At the r²SCAN level, CrAg3F6 (space group #14) shows an average volume per atom of 13.7 Å³ per atom.
According to r²SCAN, W2NbBaN6 (space group #193) has an average volume per atom of 15.6 Å³ per atom.
At the r²SCAN level, SnNi2Dy2 (space group #71) shows an average volume per atom of 19.6 Å³ per atom.
At the r²SCAN level, AlBeGeN3 (space group #36) shows an average volume per atom of 9.7 Å³ per atom.
According to r2SCAN+rVV10, SrCaHf2O6 (space group Pmc21) has an average volume per atom of 13.1 Å³ per atom.
According to HSE, Bi6Sr4O19 (space group #197) has an average volume per atom of 15.9 Å³ per atom.
According to r2SCAN+rVV10, KGaTi2O6 (space group Cmcm) has an average volume per atom of 13.0 Å³ per atom.
At the HSE level, AlTiO6As (space group #5) shows an average volume per atom of 12.7 Å³ per atom.
As measured, Bi2O3 (P-421c) has a volume of 16.91 Å³/atom (diffraction). According to r2SCAN+D4, bismuth sesquioxide (space group #11) has an average volume per atom of 16.6 Å³ per atom.
Experiment gives WB2 (P6/mmm) a volume of 8.03 Å³/atom (diffraction). According to r²SCAN, ReB2-type tungsten diboride (space group #194) has an average volume per atom of 9.5 Å³ per atom.
According to r²SCAN, ZnCu2Se2 (space group #115) has an average volume per atom of 18.8 Å³ per atom.
Experiment gives InPO4 (Cmcm) a volume of 11.75 Å³/atom (diffraction). At the r²SCAN level, indium orthophosphate (space group #88) shows an average volume per atom of 10.2 Å³ per atom.
At the HSEsol level, ScAgBr4 (space group #65) shows an average volume per atom of 28.7 Å³ per atom.
At the r²SCAN level, Tl2Si2O7 (space group #92) shows an average volume per atom of 12.1 Å³ per atom.
At the HSE level, B4AsP3 (space group #31) shows an average volume per atom of 12.0 Å³ per atom.
According to r2SCAN+rVV10, Mg5N3 (space group Cmcm) has an average volume per atom of 13.8 Å³ per atom.